Calculated properties

We ran HSE06 hybrid DFT on La1 Sb2 (space group P2<sub>1</sub>/c) and found that its calculated band gap is 0.0 eV. Experiment gives La1 Sb2 (Cmce) a band gap of 0 eV (a metal, no gap).
We ran MN12-SX on As2 Ga4 In1 P3 (space group R3m) and found that its calculated smallest direct gap is 1.389 eV.
We ran DFT (PBEsol) on CrRh2Sn (space group I4/mmm) (+2% uniaxial strain along [110], other dimensions held) and found that its magnetic moment is 0.0 μB/atom.
We ran r2SCAN meta-GGA on Pd3Cu (space group Pmmm) and found that its volume is 14 Å³/atom.
When B3 Ti1 (space group C2/m) is calculated with HSE06 hybrid DFT, the calculated band gap is 0.0 eV.
When S2 Se5 Te1 Ti4 (space group P3m1) is calculated with r2SCAN+rVV10, the volume is 22 Å³/atom.
We ran DD-PBE0 on B3 In2 N5 (space group I-4m2) (external pressure of 2 GPa) and found that its calculated band gap is 1.7 eV.
When orthorhombic LaScO<sub>3</sub> (uniaxial strain ε = -1.2% along [010]) is calculated with evGW0@r2SCAN, the calculated smallest direct gap is 7.061 eV. In the lab, unstrained LaScO3 (Pnma) shows a band gap of 6.0 eV (onset of optical conductivity).
We ran WC on ordered In<sub>0.5</sub>Ga<sub>0.5</sub>N (space group P3m1) (external pressure of 3 GPa) and found that its volume is 13 Å³/atom.
When Ag1 Al1 Se2 (space group R-3m) is calculated with AFQMC, the cohesive energy is 3.588 eV/atom.
We ran HSE06 hybrid DFT on Cs1 Li1 O4 W1 (space group I-4) and found that its calculated smallest direct gap is 6.233 eV.
When Cl3 Pu1 (space group P6<sub>3</sub>/m) (biaxially strained by +3% in the (0001) plane) is calculated with PET-OMat-S (machine-learned potential), the energy relative to the unstrained cell is 4.708 meV/atom and the mean in-plane stress, positive in tension is 0.785 GPa.
When Y2SiAlC (space group P4/mmm) is calculated with HSE06 hybrid DFT, the density of states within about 0.2 eV of the Fermi level is 0.387 states/eV per atom.
When Na2 Pd3 Se4 (space group Fmmm) is calculated with r2SCAN meta-GGA, the lowest optical phonon at the zone centre (negative if imaginary) is -34.16 cm⁻¹.
We ran PBEsol+D4 on Al1 B4 P5 (space group R3m) and found that its volume is 13 Å³/atom.
When Cu2 S3 Se1 Sn1 Zn1 (space group P1) (uniaxial strain ε = +1% along [010]) is calculated with DFT (PBEsol), the lowest optical phonon at the zone centre (negative if imaginary) is 69.00 cm⁻¹.
When AuGaTeSe (space group I212121) is calculated with vdW-DF3-opt2 (remark: doubtful: the cell and its end members may not have kept one structure), the energy of mixing from AuGaTe2 and AuGaSe2 in the I-42d structure is 15.81 meV/atom.
When Nb1 O4 Y1 (space group Cmcm) is calculated with HISS, the calculated smallest direct gap is 6.667 eV. Experiment gives Nb1 O4 Y1 (C2/c) an optical gap of 4.3 eV (luminescence excitation spectrum).
We ran vdW-DF3-opt2 on In1 O2 S1 Y1 (space group P4mm) and found that its volume is 18 Å³/atom.
When ordered Ge<sub>0.3</sub>Si<sub>0.7</sub> (space group R3m) is calculated with rSCAN, the electron effective mass is 0.26 m_e.
We ran revTPSS on ordered GaP<sub>0.5</sub>Sb<sub>0.5</sub> (space group R3m) and found that its volume is 24 Å³/atom.
When Ir1 Ni3 Ru5 (space group P31m) is calculated with PET-OMat-S (machine-learned potential) (remark: without LO-TO splitting), the highest zone-center phonon is 242 cm-1.
We ran DFT (PBEsol) on Au2 In1 Sn1 (space group Fm-3m) and found that its density of states within about 0.2 eV of the Fermi level is 0.434 states/eV per atom, its mean Fermi velocity is 12.52 10⁵ m/s, its Drude plasma energy (mean over directions) is 9.438 eV, its resistivity times mean free path, ρλ (mean over directions) is 7.248 10⁻¹⁶ Ω m², its elastic constant C11 is 84.62 GPa and its elastic constant C12 is 90.90 GPa.
We ran SOGGA on Au2 Na1 P1 Se4 (space group I222) (external pressure of 1.5 GPa) and found that its volume is 23 Å³/atom.
We ran DFT (PBEsol) on KBiW2O8 (space group I-4) (on the lattice of AgBiW2O8) and found that its lowest optical phonon at the zone centre (negative if imaginary) is 47.07 cm⁻¹, its mean electronic relative permittivity is 4.957, its long-wavelength refractive index (mean over directions) is 2.227 and its birefringence (extraordinary less ordinary index) is -0.061.
When C1 Si1 (space group Imm2) (external pressure of 10 GPa) is calculated with mTASK, the calculated band gap is 0.9 eV. Experimentally, C1 Si1 (4H, P63mc) at ambient pressure has a band gap of 3.26 eV (indirect).
When Al1 Mg1 Ru1 (space group Pmmm) is calculated with PET-OMat-S (machine-learned potential), the formation energy is -0.3 eV/atom.
We ran r2SCAN meta-GGA on ordered Cd<sub>0.5</sub>Hg<sub>0.5</sub>Se (space group I-42d) and found that its density is 6.675 g/cm³, its mean distance to the nearest neighbour is 2.664 Å, its lattice constant a is 6.161 Å, its lattice constant c is 12.35 Å and its mean distance from the Se site to its 4 nearest neighbours is 2.670 Å.
We ran r2SCAN meta-GGA on C1 Hf3 N3 Nb1 (space group I4mm) and found that its density of states within about 0.2 eV of the Fermi level is 0.258 states/eV per atom.
When CoSb2-type IrN<sub>2</sub> (biaxially strained by -1.2% in the (010) plane) is calculated with DFT (PBEsol), the energy relative to the unstrained cell is 7.935 meV/atom and the mean in-plane stress, positive in tension is -12.03 GPa.
When Ca2 O4 V1 (space group I4/mmm) is calculated with r2SCAN+rVV10, the volume is 12 Å³/atom.
We ran GFN1-xTB (tight binding) on As5 In6 N1 (space group P31m) (+1% equibiaxial strain in (10-10), other strain components zero) and found that its energy relative to the unstrained cell is 1.957 meV/atom and its mean in-plane stress, positive in tension is 1.196 GPa.